Computed values

With PBE, we obtain for Ga2AlAs2Sb(010) surface (Cm, #8) (film 4.2 angstroms in thickness) an average nearest-neighbour interatomic distance of 2.473 Å, a film thickness (nucleus to nucleus) of 3.004 Å and a closest atom–atom distance of 2.424 Å.

Calculations on neutral interstitial Cu in chalcopyrite CuGaS2 (periodic cell with 32 atoms) with PBEsol yield a maximum atomic displacement in the host lattice of 0.201 Å.

Calculations on YScTa2Ga4As4 (C222, #21) with PBEsol yield a volume of 17.2 Å³/atom.

With PBEsol, we obtain for a neutral Si vacancy in fluorite-type CoSi2 (Fm-3m) (24-atom cell) a DOS within ~0.4 eV of EF of 0.454 states/eV per atom.

With PBEsol, we obtain for ordered Ge0.2Si0.8 (Cm, #8) a unit-cell parameter a of 6.702 Å, a b lattice parameter of 19.36 Å and a unit cell dimension c of 3.871 Å.

Calculations on TiTaNbC3 (I4mm) with PBE yield a DOS within ~0.4 eV of EF of 0.332 states/eV per atom.

With HSE06, we obtain for 1T-SnS2 a computed energy band gap of 2.10 eV. Experimentally, SnS2 (P-3m1) has a band gap of 2.3 eV (hexagonal).

Calculations on a Cd substitutional on Au (site 3 of 3) in AgCuAu3Sn3 (Pm, #6) (Cd doping level: 16.7%) with PBE yield a DOS within ~0.4 eV of EF of 0.406 states/eV per atom.

Calculations on AgAsO3 (C2/c, #15) with r2SCAN+D3(BJ)-ATM yield a computed energy band gap of 1.11 eV.

With r²SCAN, we obtain for the (0001) surface of trigonal Te (P3121) (11.9 Å film) (remark: doubtful: it includes the strain energy of another functional's geometry) a surface energy σ of 0.43 J m⁻².

Calculations on a Ga substitutional on Pb (site 2 of 2) in Pb2SnSe3 (C2/m, #12) (Ga doping level: 25%) with PW91 yield a computed occupied-unoccupied gap of 0.000 eV.

With PBEsol, we obtain for perovskite NaZnF3 a unit-cell parameter a of 5.600 Å, a b lattice parameter of 7.757 Å, a unit cell dimension c of 5.404 Å, a mass per unit volume of 4.113 g/cc, an average nearest-neighbour interatomic distance of 2.082 Å and a closest atom–atom distance of 2.030 Å. In the lab, NaZnF3 (Pnma) shows a = 5.579, b = 7.765, c = 5.409 Å (293 K, diffraction, on the paper's own axes).